Simulation summary

At the PET-OMat-S (machine-learned potential) level, NbGa3 (space group I4/mmm) (+1.6% uniaxial strain along [001]) shows an atomic volume of 16 Å³/atom. Measurements on unstrained NbGa3 (I4/mmm) find a volume of 15.65 Å³/atom (293 K, diffraction).

At the PBEsol level, wurtz-kesterite copper zinc silicon sulfide (+2% uniaxial strain along [100]) shows an atomic volume of 18 Å³/atom. Measurements on unstrained Cu2ZnSiS4 (Pmn21) find a volume of 18.26 Å³/atom (296 K, diffraction).

At the MACE-MPA-0 (machine-learned potential) level, KBi2NbO6 (space group C2/m, no. 12) shows an atomic volume of 17 Å³/atom.

According to PBEsol, MgZn3O4 (space group P-4m2) has an atomic volume of 12 Å³/atom.

At the r2SCAN level, ordered Ge0.75Si0.25 (space group Pmma, no. 51) shows an atomic volume of 22 Å³/atom.

According to HSE06, MgHgPb2As3P (space group P1) has an atomic volume of 29 Å³/atom.

According to HSE06, In4AsPSb2 (space group I-4) (+2% uniaxial strain along [001]) has an atomic volume of 31 Å³/atom.

At the SG4 level, Nb2Sn (space group Cmmm, no. 65) shows an atomic volume of 19 Å³/atom.